Calculated properties

Crystal  Symmetry  Case  Method  Remark  Result  experiment
As4GaSc3  P3m1  -  DFT (r2SCAN)  -  average volume per atom 25.0 A^3/atom  -
AlAsTi  Fdd2  (001)-plane biaxial strain: +2.4%  DFT-PBE  -  average volume per atom 16.7 A^3/atom  -
SiO2  P3121  -  PBE+D3  -  average volume per atom 12.5 A^3/atom  volume 12.54 Å³/atom (diffraction)
hcp lanthanum  P63/mmc  +2.4% strain applied along the [11-20] axis  r2SCAN+D3(BJ)  doubtful  strain energy 2.431 meV/atom  -
C2GeSi3  P3m1  at 8 GPa  DFT-PBEsol  -  DOS near EF (about ±0.2 eV) 0.230 states/eV per atom  -
BiNbO7Y2  Imma  -  DFT-PBE  -  formation enthalpy -2.73 eV/atom  -
F6PdPt  R-3  -  PET-OMat-S (machine-learned potential)  -  bulk modulus B 34 GPa  -
CdO4Sn3  -  isolated sheet  DFT-PBEsol  doubtful  EA 3.64 eV  -
Cs2F6NiTl  Fm-3m  -  DFT (r2SCAN)  doubtful: it includes the strain energy of another functional's geometry  formation enthalpy -2.47 eV/atom  -
Hg3Mg3SSe5  Cm  +1.5% equibiaxial strain in (001), other strain components zero  PET-OMat-S (machine-learned potential)  -  strain energy 3.994 meV/atom; average in-plane normal stress (+ tensile, − compressive) 1.467 GPa  -
F3La2N3Y2  Pm  +0.8% strain applied along the [001] axis  DFT-PBE  -  a 6.466 Å; lattice constant b 3.726 Å; cell parameter along the c axis 7.201 Å; theoretical density 5.318 g/cm³; nearest-neighbor distance averaged over all atoms 2.334 Å; minimum distance from F to its nearest neighbors 2.297 Å  -
rock salt lutetium monoselenide  -  -  DFT (r2SCAN)  -  calculated E_gap 0.00 eV  -
O8RuTa3  R-3  -  vdW-DF2  -  formation enthalpy -2.58 eV/atom  -
S3SeZn4  P3m1  +2% strain applied along the [11-20] axis  DFT-PBEsol  -  average volume per atom 20.2 A^3/atom  -
As2MgSn  R3m  -  DFT-PBE  doubtful  DOS near EF (about ±0.2 eV) 0.076 states/eV per atom  -
BBa3O7P  P63mc  -  HSE06@PBE  -  calculated E_gap 5.11 eV  -
Al4As3Sb  P-43m  -  PBE+D3  -  formation enthalpy -0.39 eV/atom  -
Mg3ZnO4  Pm-3m  -  revPBE+U  -  E − E(R-3m) -4.93 meV/atom  -
cristobalite-type boron arsenate  -  -  DFT-PBEsol  without LO-TO splitting  ω_max(Γ) 941 cm⁻¹  -
cubic rubidium hexaiodoplatinate  -  -  DFT-PBEsol  doubtful: the gap is so narrow that the bands may be inverted  hole effective mass (harmonic mean over directions) 0.728 mₑ  -
Na2Au2TeSe  P4mm  -  PBEsol0  doubtful: the k-mesh, or the interpolation on it, may be too coarse  calculated smallest valence-to-conduction band gap at the same k-point 0.690 eV  -
Al5Co2Cu3  P4/mmm  lattice parameters set to Pt2Cu3Al5 values  DFT-PBE  -  highest spin moment of any atom 0.714 μ_B  -
Li3Pt  Fm-3m  -  DFT-PBE  -  average volume per atom 14.2 A^3/atom  -
Ba3O9Ti2Zr  P4/mmm  (001)-plane biaxial strain: -1.2%  DFT-PBEsol  -  strain perpendicular to the (001) plane 0.752 %  -
MgNaP  P63mc  -  DFT-PBEsol  -  lowest q = 0 optical phonon frequency ν_opt (minus sign if imaginary) 60.88 cm⁻¹  -
carbon  -  isolated sheet, uniaxial ΔL/L0 = -2% along the in-plane direction orthogonal to a shortest lattice vector  DFT-PBEsol  without LO-TO splitting  ω_max(Γ) 1649 cm⁻¹  -
CrNaSe2  R-3m  under +3% shear between [0001] and [1-100]  PW91  -  highest spin moment of any atom 3.033 μ_B; strain energy 1.509 meV/atom; shear stress τ 0.774 GPa  unstrained CrNaSe2 (R-3m): ordered moment 2.36 μB (for Cr, powder neutron diffraction)
HfGe3O8  Pm  -  DFT-PBEsol  -  calculated smallest valence-to-conduction band gap at the same k-point 3.354 eV  -
perovskite potassium nickel trifluoride  -  +2.4% strain applied along the [110] axis  PBE+U  doubtful  conduction-band effective mass 2.31 mₑ  -
SrAl2ZrO6  R32  on the lattice of BaAl2ZrO6  DFT-PBE  -  nearest-neighbor distance averaged over all atoms 2.012 Å; average distance from the Sr site to its 12 nearest neighbors 2.742 Å  -
BiNa6Sb  P-6m2  uniaxial ε_[0001] = +2%, ε⊥ = 0  DFT (LDA)  -  strain energy 1.763 meV/atom; tension-positive uniaxial stress 0.965 GPa  -
rhombohedral barium titanate  -  (0001)-plane biaxial strain: +2.4%  rigid-ion Morse (force field)  doubtful; without LO-TO splitting  ω_max(Γ) 626 cm⁻¹  unstrained BaTiO3 (R3m): highest zone-centre phonon 522 cm⁻¹ (single crystal, Raman scattering)